Simulation summary

We ran PBEsol on Ge substituting for Pt in L12 Pt3In (Pm-3m) (1 in 24) (remark: doubtful) and found that its ΔE_sub is -0.38 eV. When S_{i} (q = 0) in arsenic monosulfide (AsS) (P212121) (As-rich environment, 32 atoms per supercell) is calculated with PET-OMat-S+D3(BJ) (machine-learned potential), the defect formation enthalpy ΔHf is -0.09 eV. When S_{N} in GaAlNP (Pmc21) (1/8 substitution) is calculated with r2SCAN, the calculated largest energy gap near the Fermi level is 0.742 eV and the calculated energy gap between occupied and unoccupied states is 0.000 eV. We ran r2SCAN on Ru2PtGa3 (110) (P4/mmm) (slab thickness = 8.6 Å) and found that its electronic density of states near the Fermi level (within about 0.2 eV) is 0.684 states/eV per atom. We ran PBEsol on TiPtAu (110) (I4mm) (slab thickness = 7.1 Å) and found that its electronic density of states near the Fermi level (within about 0.2 eV) is 0.690 states/eV per atom. When Ni4Cu (110) (I4/m) (slab thickness = 3.9 Å) is calculated with HSE12s (remark: doubtful), the E_vac − EF is 3.81 eV. When KIrS2 (11-20) (P-3m1) (slab thickness = 11.0 Å) is calculated with HSE06, the calculated minimum direct band gap is 1.390 eV. When the (11-20) surface plane of scandium monoselenide (ScSe) (P63/mmc) (slab thickness = 7.5 Å) is calculated with r2SCAN, the calculated energy band gap is 0.00 eV. When the (001) surface of SrPtH4 (Immm) (10.5 Å film) is calculated with PBEsol, the valence band maximum below the vacuum level is 5.87 eV. When TaPt2Pd (100) (Pmmn) (slab thickness = 13.6 Å) is calculated with HSE06 (remark: doubtful: it includes the strain energy of another functional's geometry), the surface formation energy is 2.00 J m⁻². When YbPtGe (010) (Pnma) (slab thickness = 8.7 Å) is calculated with HISS, the calculated energy band gap is 0.00 eV. As measured, bulk YbPtGe (Pnma) has a band gap of 0 eV (a metal, no gap). We ran HSE12s on the (010) surface plane of yttrium monocarbide (YC) (C2/m) (slab thickness = 8.7 Å) and found that its E_vac − EF is 3.21 eV.